[PET-MAD-S 1.6 (machine-learned potential)] Ta7Pt (I4/mmm), -1% uniaxial deformation along [100]: lowest q = 0 optical phonon frequency ν_opt (minus sign if imaginary) = 98.01 cm^-1
[PET-OMAD-S (machine-learned potential)] Mg4Ga4P3N (I4mm) (remark: doubtful: the cell and its end members may not have kept one structure): energy relative to the composition-weighted average of MgGaN and MgGaP in their P4/nmm forms = 67.95 meV atom⁻¹
[r2SCAN] SbRhF6 (R-3): theoretical band gap Eg = 1.79 eV
[PET-MAD-S 1.6+D3(BJ) (machine-learned potential)] Te2Se (R3m) (remark: without LO-TO splitting): highest Γ-point phonon frequency = 220 cm^-1
[HSE06] silver indium selenide (C2/m): V/N = 27.9 Å^3/atom [measured: AgInSe2 (I-42d): volume = 27.27 Å³/atom (diffraction)]
[PBEsol] AlPt2Si2 (C2/m) (remark: without LO-TO splitting): highest Γ-point phonon frequency = 473 cm^-1
[r2SCAN] Ca2HfS4 (I4/mmm): theoretical band gap Eg = 0.59 eV
[RPA@r²SCAN] rock salt aluminum nitride: energy difference ΔE with respect to the wurtzite phase = 151.0 meV atom⁻¹
[PET-MAD-S 1.6 (machine-learned potential)] Pb2HgSnTe4 (R3m): E_f = -0.35 eV/atom
[PBEsol] LiCa2PSe (P4/mmm), -4.5% (001) biaxial strain: V/N = 23.3 Å^3/atom
[HSE06] YPdLi4 (F-43m) (remark: without LO-TO splitting): highest Γ-point phonon frequency = 568 cm^-1
[optB88-vdW] BaAlGaSn2 (I-4m2), using the BaMgGaSn2 cell parameters: density of states N(E) averaged over approximately EF ± 0.2 eV = 0.373 states/eV per atom
[r2SCAN] LaZnGa2 (P4/mmm): density of states N(E) averaged over approximately EF ± 0.2 eV = 0.410 states/eV per atom, average Fermi velocity = 6.487 10⁵ m/s, direction-averaged ωp = 4.836 eV, intraband plasma frequency ωp (E ∥ ab) = 4.876 eV, Drude plasma energy ħω_p along the c axis = 4.754 eV, ⟨ρλ⟩ (orientational average) = 15.49 10⁻¹⁶ Ω m²
[PBEsol+DMFT] Pb2FeWO6 (Fm-3m), using the Ba2FeWO6 cell parameters: theoretical band gap Eg = 0.99 eV
[PBEsol] Nb3V2Ge (Cmmm): density of states N(E) averaged over approximately EF ± 0.4 eV = 1.023 states/eV per atom, highest phonon frequency at q = 0 for the cell used in the calculation = 278.3 cm^-1, energy relative to the composition-weighted average of V5Ge and Nb5Ge in their Cmmm forms = 55.10 meV atom⁻¹
[HSE06] Ti2PtNiGe2 (R3m): theoretical band gap Eg = 1.14 eV
[r2SCAN] P (R-3m), at 2 GPa: theoretical band gap Eg = 1.89 eV [measured: P (Cmce) at ambient pressure: band gap = 0.32 eV (absorption edge from polarised infrared reflection)]
[LDA (VWN)] HfNb2Mo3 (Cmmm), on the lattice of TaNb2Mo3: density of states N(E) averaged over approximately EF ± 0.2 eV = 0.891 states/eV per atom
[HSE06] Si4GeSn3 (Pmm2), at 1 GPa: theoretical band gap Eg = 0.37 eV
[HSE06] Ni2CuGa3 (P-3m1): V/N = 12.4 Å^3/atom
[PBEsol] GaAl2P3 (I-4m2), -2% (001) biaxial strain (remark: without LO-TO splitting): highest Γ-point phonon frequency = 464 cm^-1
[r²SCAN+D3(BJ)] Cs6OTe2 (P-3m1): E_f = -1.27 eV/atom
[PBEsol] YScGe (P4/nmm): density of states N(E) averaged over approximately EF ± 0.2 eV = 1.099 states/eV per atom, GH = 51.96 GPa, Young's modulus E in the Hill approximation = 127.7 GPa, elastic stiffness constant C11 = 123.6 GPa, elastic stiffness constant C12 = 60.73 GPa, elastic stiffness constant C13 = 39.59 GPa
[rev-vdW-DF2] PdTa2S4Se2 (C2/m): density of states N(E) averaged over approximately EF ± 0.4 eV = 0.162 states/eV per atom
[r2SCAN] Zr2InN (R-3m): lowest q = 0 optical phonon frequency ν_opt (minus sign if imaginary) = 89.32 cm^-1
[PET-OMat-S (machine-learned potential)] B2AsSb (P-4m2): V/N = 16.1 Å^3/atom
[B1WC] FrPdH (Cmcm): theoretical minimum direct energy gap = 2.038 eV
[r2SCAN] Ba3Sc2Cu2O5S2 (I4/mmm), -0.75% uniaxial deformation along [001]: strain energy = 0.226 meV atom⁻¹, σ (uniaxial, tension positive) = -0.576 GPa
[rVV10] HgSbP (Cm) (remark: doubtful: it relaxed to a cell whose proportions differ from the given one's by over 8%): density of states N(E) averaged over approximately EF ± 0.2 eV = 0.131 states/eV per atom, GH = 9.54 GPa, Young's modulus E in the Hill approximation = 24.88 GPa, elastic stiffness constant C11 = 60.01 GPa, elastic stiffness constant C12 = 23.10 GPa, elastic stiffness constant C13 = 15.80 GPa
[HSE06+D3(BJ)] Janus SnSSe: theoretical minimum direct energy gap = 2.226 eV
[rVV10] MgIn2SiO6 (R3): theoretical minimum direct energy gap = 2.360 eV
[PET-OMat-S (machine-learned potential)] ferroelectric lithium tantalate (R3c), under 15 GPa pressure: V/N = 9.8 Å^3/atom [measured: LiTaO3 (R3c) at ambient pressure: volume = 10.57 Å³/atom (293 K, diffraction)]